According to AM05, O$_{8}$W$_{3}$ (#65) (-0.75% biaxial strain in the (001) plane) has a volume of 11 Å³/atom.
At the PBE level, Cd$_{3}$SeTe$_{2}$ (#21) shows a formation energy of -0.4 eV/atom.
According to PBE, CoCuS$_{2}$ (#166) (remark: doubtful: it includes the strain energy of another functional's geometry) has a formation energy of -0.3 eV/atom.
At the PW91 level, AlN shows a bulk modulus of 196 GPa. Experimentally, AlN (P63mc) has a bulk modulus of 210.4 GPa (wurtzite, derived from measured elastic constants).
At the PW91 level, AlCoCu (#216) (+1% biaxial strain in the (111) plane) shows a computed band gap of 0.0 eV.
According to PW91, γ-HTi (#131) has a density of states within about 0.2 eV of the Fermi level of 0.584 states/eV per atom and a mean Fermi velocity of 2.452 10⁵ m/s.
According to PBEsol, Ge (#194) (remark: without LO-TO splitting) has a highest zone-center phonon of 121 cm-1. Measurements on it find a highest zone-centre phonon of 299 cm⁻¹ (4-layer polytype, powder, Raman).
According to r2SCAN+D4, an ultrathin sheet of ordered InSe$_{0.5}$S$_{0.5}$ (-1.2% biaxial strain in its plane) (remark: doubtful) has an ionization potential of 6.6 eV.
According to PBE+SOC, Ge$_{3}$Pb (#8) has a density of states within about 0.4 eV of the Fermi level of 0.160 states/eV per atom.
According to PBEsol, Co$_{3}$GeSi$_{2}$SnV$_{3}$ (#6) (on the lattice of Mo3Co3SnGeSi2) (remark: doubtful) has a mean distance to the nearest neighbour of 2.336 Å and a mean distance from the V site to its first shell of neighbours of 2.685 Å.
According to PET-OMat-S (machine-learned potential), CuZr (Pm-3m) (+3% biaxial strain in the (111) plane, other dimensions held) has an energy relative to the unstrained cell of 23.29 meV/atom and a mean in-plane stress, positive in tension of 6.720 GPa.
At the PBEsol level, MgHgZnTe3 (P3m1) (P3m1 order with 50% unlike pairs) shows an energy relative to the P3m1 order with 33% unlike pairs of 0.241 meV/atom.
According to TPSS, CNNbW (#51) (-4.5% biaxial strain in the (001) plane) has a density of states within about 0.2 eV of the Fermi level of 0.227 states/eV per atom, an energy relative to the unstrained cell of 103.0 meV/atom and a mean in-plane stress, positive in tension of -36.19 GPa.
At the SCAN level, Ni$_{4}$PdPt$_{3}$Si$_{8}$ (#6) (at 20 GPa) shows a computed band gap of 0.0 eV.
According to PET-OMAD-S+D3(BJ) (machine-learned potential), ordered Ga$_{0.75}$Al$_{0.25}$As$_{0.75}$Sb$_{0.25}$ (#38) has a bulk modulus of 65 GPa.
According to Stillinger-Weber (force field), wurtzite CdSe (#186) (+2% uniaxial strain along [0001]) has a lowest optical phonon at the zone centre (negative if imaginary) of 73.14 cm⁻¹.